DFT results

crystal & space group & system & theory & E_form [eV per atom] & measured \\
\hline
FITl & #12 & - & rev-vdW-DF2 & -1.16 & - \\
LuPb3 & #221 & - & r2SCAN & -0.22 & - \\
spinel CoCr2O4 & - & - & r2SCAN+U & -2.13 & formation enthalpy = -1430 kJ/mol (298 K, thermochemical tables) \\
AuLuPd2 & #119 & - & r2SCAN & -0.87 & - \\
InPd5Sb & #123 & - & PBE & -0.47 & - \\
Cs4P4SiSn & #5 & - & r2SCAN+rVV10 & -0.42 & - \\
F3Sb & #15 & - & HSE06+D3 & -2.32 & F3Sb (orthorhombic, Ama2): formation enthalpy = -915.5 kJ/mol (298 K) \\
Li2O6TaV & #146 & - & HSE06 & -2.54 & - \\
BeF12Na24Te7 & #215 & - & r2SCAN & -2.12 & - \\
PPd3Pt5 & #63 & no spin & r2SCAN & -0.21 & - \\
Na3Tl4Tm & #229 & - & r2SCAN & -0.25 & - \\
AsO4P & #4 & - & HSE06 & -1.79 & - \\
B2 HgMg & - & - & r2SCAN+rVV10 & -0.24 & formation enthalpy = -56.3 kJ/mol for HgMg (298 K, Knudsen effusion mass spectrometry) \\
Ba2HfO4 & #62 & - & r2SCAN & -3.25 & - \\
BF5Li2 & #12 & - & r2SCAN & -3.16 & - \\
antifluorite Li2Se & #225 & - & HSE06 & -1.39 & formation enthalpy = -420 kJ/mol, or -1.45 eV/atom (298 K, thermochemical tables) \\